crystal; space group; case; functional; result; expt.
Rb2ZnBr4 (rubidium zinc bromide); P2_1/m; -; r2SCAN+rVV10; V/N 34.1 Å³/atom; Rb2ZnBr4 (Pna21): volume = 35.64 Å³/atom (diffraction)
LiMg2BTe4; I-42m; -; B3LYP; calculated energy gap 3.27 eV; -
SrCa2PbSe4; P4/mmm; (110) surface; DFT (r2SCAN); E_surf 0.53 J/m2; -
Li2CrTi9N12; Cmmm; wavelength: 633, thickness: 10; r2SCAN, from the optical spectrum; plasma frequency of the Drude term 3.76 eV; -
PtGeTe; P213; -; hybrid DFT (HSE06); calculated minimum direct band gap 0.89 eV; -
Zr2Mo2C3; C2/m; spin-orbit: if heavy; linear response in r2SCAN; total EPC strength 0.50; -
Sc2BiS; R-3m; -; the Boltzmann equation for a metal (on r2SCAN's electron-phonon coupling, with PBEsol's spin-orbit correction); "electronic mean free path ℓ at T = 300 K from r²SCAN, with any spin–orbit coupling correction included 3.4 nm; intrinsic (phonon-limited) resistivity ρe-ph at T = 300 K (r²SCAN plus SOC correction, if any) 59.10 micro-ohm cm; electrical resistivity of a square nanowire 8 nm wide at 300 K (r2SCAN, with any SOC correction) 62.2 micro-ohm cm; Drude relaxation time at 300 K (r2SCAN, with any spin-orbit correction) 7.3 fs; resistivity anisotropy ρ_max/ρ_min 2.82; ρph(300 K) along the most conductive axis 46.40 micro-ohm cm"; -
ZnGa2GeN4; Pmn2_1; -; hybrid DFT (HSE06); calculated energy gap 3.24 eV; ZnGa2GeN4 (alloy, P63mc): band gap = 3.02 eV